ordered Mg$_{2.5}$Cd$_{0.5}$Pt$_{2}$Au [I4/mmm] (at a pressure of 5 GPa) was studied in DFT-r2SCAN, where its average volume per atom equals 15.8 Å3/atom.
ordered Sr$_{2.5}$Ca$_{0.5}$Ag$_{2}$In [C2/m] was studied in r²SCAN+SOC (remark: doubtful: it includes the strain energy of another functional's geometry), where its formation energy equals -0.34 eV/atom.
Within DFT-PBEsol, CaAuMnSi$_{2}$ [I$\bar{4}$m2] (remark: without LO-TO splitting) is found to have a highest phonon wavenumber at q = 0 (without LO–TO splitting) of 383 cm^-1.
Within DFT-r2SCAN, V6AlSn [Amm2] is found to have a lattice parameter a of 4.330 Å, a unit cell dimension b of 5.934 Å, a lattice constant c of 8.987 Å, a D$_{calc}$ of 6.492 g/cc and a ⟨d$_{NN}$⟩ of 2.563 Å.
Within DFT-HSE06, Zn3PtSn8 [Pm-3m] is found to have an average volume per atom of 24.5 Å3/atom.
RuSn2 [I4/mcm] (-1.6% biaxial strain in the (100) plane) was studied in revTPSS, where its DOS within ~0.2 eV of E$_{F}$ equals 0.653 states/eV per atom.
Within DFT-r2SCAN, Ba2AlO3Br [P4/nmm] is found to have a calculated minimum direct band gap of 4.111 eV.
Zr5VN6 [P-3m1] was studied in PET-OMAD-S (machine-learned potential) (remark: not the ground state), where its Hill-averaged shear modulus G$_{H}$ equals 131.3 GPa, its polycrystalline Young's modulus (Hill) equals 335.1 GPa, its C$_{11}$ equals 404.9 GPa, its C$_{12}$ equals 149.2 GPa, its C$_{13}$ equals 189.0 GPa and its C$_{33}$ equals 377.9 GPa.
ordered Cs$_{0.5}$K$_{1.5}$Pb$_{2}$O$_{3}$ [R3] was studied in DFT (LDA), where its average volume per atom equals 21.3 Å3/atom.
Within r²SCAN+D3(BJ)-ATM+SOC, beta-gold monoselenide (+1% strain applied along the [001] axis) is found to have an average volume per atom of 23.9 Å3/atom. In experiments on unstrained AuSe (C2/m), the volume is 23.02 Å³/atom (diffraction).
ordered Hf$_{1.5}$Zr$_{0.5}$Rh [P4/mmm] was studied in PET-MAD-S 1.6 (machine-learned potential), where its compression modulus equals 114 GPa.
ordered In$_{0.75}$Al$_{0.25}$As [P$\bar{4}$3m] was studied in DFT-r2SCAN, where its D$_{calc}$ equals 5.173 g/cc, its ⟨d$_{NN}$⟩ equals 2.540 Å, its lattice parameter a equals 5.995 Å and its average nearest-neighbor distance at the 4-coordinate As site equals 2.597 Å.